Computed values

Q: What does TASK give for CO₂ (No. 136) (2 GPa) (remark: doubtful: the k-points may have missed a band edge, or a crossing of bands)?
A: The mean electron effective mass is 3.30 electron masses.

Q: What does r²SCAN give for Ga₅O₁₂Y₃ (No. 230)?
A: The bulk modulus is 176 GPa.
In experiments on Ga5O12Y3 (Ia-3d), the bulk modulus is 175 GPa (garnet, single crystal, from measured elastic constants, Brillouin scattering).

Q: What does mBEEF give for Al₄AsNP₂ (No. 25)?
A: The calculated band gap is 0.2 eV.

Q: What does SevenNet-0 (machine-learned potential) give for B₄Ta₃ (No. 71)?
A: The formation energy is -0.8 eV per atom.

Q: What does PBEsol give for Ca₃PSb (No. 59) (remark: without LO-TO splitting)?
A: The highest zone-center phonon frequency is 273 cm⁻¹.

Q: What does mBJ give for BeMnO₂ (No. 122) (keeping the BeCdO₂ lattice)?
A: The largest spin moment on one atom is 4.478 μB.

Task: estimate the r²SCAN result for Sc2NiPd (P4/mmm).
Answer: formation energy -0.7 eV per atom

Q: What does r²SCAN give for AgInSe₂ (No. 113)?
A: The volume is 24 Å³ per atom.
Measurements on AgInSe2 (I-42d) find a volume of 27.27 Å³/atom (diffraction).

Q: What does r²SCAN give for Ga₃Sc₂ (No. 71)?
A: The formation energy is -0.6 eV per atom.

Task: estimate the HSE06 result for Ba₂O₅Tl₂ (No. 46).
Answer: calculated band gap 0.0 eV

Task: estimate the WC result for Ge₃H₃O₆Sc (No. 160).
Answer: calculated smallest direct gap 2.234 eV

Task: estimate the N12 result for O₃PdTe (No. 11) ((001) plane strained biaxially by +2%).
Answer: median energy of the optical transitions 4.600 eV